DFT results

According to PBEsol, TaNbS8 (space group P422) has an atomic volume of 18 Å³ per atom. At the HSE12 level, CsNaPdSi₂ (space group P-6m2, #187) shows an atomic volume of 37 Å³ per atom. At the PBEsol+D3(BJ) level, CBrN (space group I4mm, #107) (4 GPa) shows an atomic volume of 18 Å³ per atom. At the PBEsol level, Ta₆NiPt (space group Pm-3, #200) shows an atomic volume of 16 Å³ per atom. As measured, C2H5N3O3 (Cc) at ambient pressure has a volume of 8.42 Å³/atom (77 K, diffraction). At the PET-OMAD-S+D3(BJ) (machine-learned potential) level, C₂H₅N₃O₃ (space group Cc, #9) (4 GPa) shows an atomic volume of 7 Å³ per atom. According to MACE-MPA-0 (machine-learned potential), ordered In₀.₆Ga₀.₄P (space group I-4m2, #119) has an atomic volume of 24 Å³ per atom. Experimentally, AgGaSe2 (I-42d) has a volume of 24.26 Å³/atom (diffraction). According to SevenNet-0 (machine-learned potential), AgGaSe₂ (space group P-4m2, #115) has an atomic volume of 26 Å³ per atom. According to MACE-MPA-0 (machine-learned potential), BeAg₂SiTe₃S (space group P1, #1) has an atomic volume of 26 Å³ per atom. According to PET-MAD-S 1.6 (machine-learned potential), Cu3Ga3SiSe8 (space group P-4) has an atomic volume of 22 Å³ per atom. In experiments on V2MoO8 (Cmm2), the volume is 13.18 Å³/atom (diffraction). At the PBEsol level, V₂MoO₈ (space group P1, #1) (ordered variant in Cm) shows an atomic volume of 13 Å³ per atom. In the lab, unstrained RbUO3Cl (P21/m) shows a volume of 20.88 Å³/atom (296 K, diffraction). At the PBEsol+SOC level, RbUO3Cl (space group P21/m) (+1% uniaxial strain along [100]) shows an atomic volume of 21 Å³ per atom. At the r2SCAN level, Nb₂Ti₃Si₄ (space group P2₁/c, #14) shows an atomic volume of 15 Å³ per atom.